DFT results

Q: What does r2SCAN give for CoNiSi (Pnma) (remark: the magnetic order is undecided)?
A: The largest atomic moment is 1.16 μB, the magnetisation is 0.46 T, the size of the spin polarisation at Fermi level is 1 % and the lead of parallel spins over the best other order is 0.0 meV per magnetic atom.

Measurements on Pd2MnAl (cubic, Pm-3m) find an ordered moment of 4.4 μB (for Mn, 4.2 K).
Task: estimate the r2SCAN result for L21 Pd$_2$MnAl (remark: the magnetic order is undecided).
Answer: largest atomic moment 4.07 μB, magnetisation 0.88 T, size of the spin polarisation at Fermi level 19 % and lead of parallel spins over the best other order 0.0 meV per magnetic atom

Experimentally, Ho2Mn2O7 (Fd-3m) has a saturation moment per atom of 1.127 μB (powder, SQUID saturation magnetisation at 5 K).
Q: What does r2SCAN+rVV10 give for Ho$_2$Mn$_2$O$_7$ (Fd-3m) (remark: 4f moments left out; the magnetic order is undecided)?
A: The largest atomic moment is 2.57 μB, the magnetisation is 0.59 T and the lead of parallel spins over the best other order is 1 meV per magnetic atom.

Task: estimate the r2SCAN result for Fe$_6$CoAl (R-3m).
Answer: largest atomic moment 2.83 μB, magnetisation 2.11 T, size of the spin polarisation at Fermi level 34 % and lead of parallel spins over the best other order 163 meV per magnetic atom

Task: estimate the PBEsol result for CrTi$_{15}$N$_{16}$ (Im-3m).
Answer: largest atomic moment 1.70 μB, magnetisation 0.00 T, size of the spin polarisation at Fermi level 0.00 % and lead of parallel spins over the best other order -14 meV per magnetic atom

Task: estimate the r2SCAN+rVV10 result for MnNiP$_2$ (Pmc2$_1$).
Answer: largest atomic moment 1.78 μB, magnetisation 0.00 T, size of the spin polarisation at Fermi level 0.00 % and lead of parallel spins over the best other order -46 meV per magnetic atom

Task: estimate the r2SCAN+U result for Nb3VO8 (Cm).
Answer: largest atomic moment 1.92 μB, magnetisation 0.22 T, size of the spin polarisation at Fermi level 48 % and lead of parallel spins over the best other order 7 meV per magnetic atom

Q: What does r2SCAN+U give for BaMn$_3$O$_6$ (P2$_1$/c)?
A: The largest atomic moment is 3.28 μB, the magnetisation is 0.00 T and the lead of parallel spins over the best other order is -28 meV per magnetic atom.

Task: estimate the r2SCAN result for Fe$_4$Al$_3$ (I4/mmm).
Answer: largest atomic moment 2.69 μB, magnetisation 0.00 T, size of the spin polarisation at Fermi level 0.00 % and lead of parallel spins over the best other order -14 meV per magnetic atom

Task: estimate the r2SCAN result for Fe$_5$Ni$_6$Ga (Immm).
Answer: largest atomic moment 3.02 μB, magnetisation 1.56 T, size of the spin polarisation at Fermi level 48 % and lead of parallel spins over the best other order 52 meV per magnetic atom

Q: What does r2SCAN give for RbFe2Se3 (Cmcm)?
A: The largest atomic moment is 3.21 μB, the magnetisation is 0.00 T and the lead of parallel spins over the best other order is -458 meV per magnetic atom.

Q: What does r2SCAN give for BaGdO$_3$ (R-3c)?
A: The largest atomic moment is 6.64 μB, the magnetisation is 0.84 T, the size of the spin polarisation at Fermi level is 100 % and the lead of parallel spins over the best other order is 64 meV per magnetic atom.

Q: What does r2SCAN give for Ce4Ni3Ga16 (P4/mmm)?
A: The largest atomic moment is 0.80 μB, the magnetisation is 0.00 T, the size of the spin polarisation at Fermi level is 0.00 % and the lead of parallel spins over the best other order is -16 meV per magnetic atom.

Task: estimate the r2SCAN result for MgV4O10 (P-1) (remark: the magnetic order is undecided).
Answer: largest atomic moment 0.71 μB, magnetisation 0.13 T and lead of parallel spins over the best other order 0.0 meV per magnetic atom

Q: What does r2SCAN+U give for Ba8ScCr7F40 (P1) (remark: the magnetic order is undecided)?
A: The largest atomic moment is 2.38 μB, the magnetisation is 0.04 T and the lead of parallel spins over the best other order is -1 meV per magnetic atom.

Q: What does r2SCAN+rVV10 give for YScIn (P6$_3$/mmc)?
A: The largest atomic moment is 0.28 μB, the magnetisation is 0.13 T, the size of the spin polarisation at Fermi level is 70 % and the lead of parallel spins over the best other order is 9 meV per magnetic atom.

Task: estimate the r2SCAN+rVV10 result for RuVTe$_3$ (P2$_1$/m) (remark: the magnetic order is undecided).
Answer: largest atomic moment 0.30 μB, magnetisation 0.00 T, size of the spin polarisation at Fermi level 0.00 % and lead of parallel spins over the best other order -1 meV per magnetic atom

Q: What does r2SCAN+rVV10 give for CrTiN$_2$ (R-3m)?
A: The largest atomic moment is 2.21 μB, the magnetisation is 0.65 T, the size of the spin polarisation at Fermi level is 82 % and the lead of parallel spins over the best other order is 130 meV per magnetic atom.

Q: What does r2SCAN+rVV10 give for SrCoOS (P6$_3$mc)?
A: The largest atomic moment is 2.18 μB, the magnetisation is 0.00 T and the lead of parallel spins over the best other order is -22 meV per magnetic atom.

Q: What does r2SCAN+rVV10 give for VAs (P63/mmc)?
A: The largest atomic moment is 1.53 μB, the magnetisation is 0.00 T, the size of the spin polarisation at Fermi level is 0.00 % and the lead of parallel spins over the best other order is -94 meV per magnetic atom.

Q: What does r2SCAN give for GdThTe$_6$ (Amm2)?
A: The largest atomic moment is 7.07 μB and the lead of parallel spins over the best other order is -5 meV per magnetic atom.

Q: What does r2SCAN give for Mg$_2$MnPd$_5$ (Pbam)?
A: The largest atomic moment is 4.12 μB, the magnetisation is 0.00 T, the size of the spin polarisation at Fermi level is 0.00 % and the lead of parallel spins over the best other order is -19 meV per magnetic atom.

Q: What does r2SCAN give for Ni$_2$Pd (I4$_1$/amd)?
A: The largest atomic moment is 0.95 μB, the magnetisation is 0.64 T, the size of the spin polarisation at Fermi level is 78 % and the lead of parallel spins over the best other order is 44 meV per magnetic atom.

Q: What does r2SCAN+rVV10 give for Bi$_7$NiSb$_{24}$S$_{48}$ (Cm) (remark: the magnetic order is undecided)?
A: The largest atomic moment is 1.40 μB, the magnetisation is 0.00 T, the size of the spin polarisation at Fermi level is 0.00 % and the lead of parallel spins over the best other order is -1 meV per magnetic atom.

Q: What does r2SCAN give for CeMg$_2$Ni$_9$ (R-3m)?
A: The largest atomic moment is 0.41 μB, the magnetisation is 0.19 T and the size of the spin polarisation at Fermi level is 55 %.

Q: What does r2SCAN+U give for Mn$_{24}$Si$_8$O$_{32}$BrF$_{15}$ (P1)?
A: The largest atomic moment is 4.24 μB, the magnetisation is 0.00 T and the lead of parallel spins over the best other order is -23 meV per magnetic atom.

Measurements on CsMnP (P4/nmm) find an ordered moment of 3.55 μB (for Mn, at 5 K, by neutron diffraction, on a powder).
Q: What does r2SCAN+rVV10 give for CsMnP (P4/nmm)?
A: The largest atomic moment is 3.88 μB, the magnetisation is 0.00 T and the lead of parallel spins over the best other order is -465 meV per magnetic atom.

Q: What does PBEsol give for Ni$_5$Ir (C2/m)?
A: The largest atomic moment is 0.60 μB, the magnetisation is 0.54 T, the size of the spin polarisation at Fermi level is 38 % and the lead of parallel spins over the best other order is 7 meV per magnetic atom.

Task: estimate the r2SCAN result for Dy$_6$C$_3$S$_2$ (C2/m) (remark: 4f moments left out; the magnetic order is undecided).
Answer: largest atomic moment 0.02 μB, magnetisation 0.05 T and size of the spin polarisation at Fermi level 31 %

Q: What does r2SCAN give for Ir$_7$WN$_{16}$ (P1) (remark: the magnetic order is undecided)?
A: The largest atomic moment is 0.43 μB, the magnetisation is 0.05 T and the lead of parallel spins over the best other order is -1 meV per magnetic atom.

Q: What does r2SCAN give for Ti$_4$TaV (C2/m)?
A: The largest atomic moment is 1.97 μB, the magnetisation is 0.00 T, the size of the spin polarisation at Fermi level is 0.00 % and the lead of parallel spins over the best other order is -144 meV per magnetic atom.

Task: estimate the r2SCAN+rVV10 result for AuW$_7$Se$_{16}$ (Cm) (remark: the magnetic order is undecided).
Answer: largest atomic moment 0.24 μB, magnetisation 0.01 T, size of the spin polarisation at Fermi level 9 % and lead of parallel spins over the best other order 0.0 meV per magnetic atom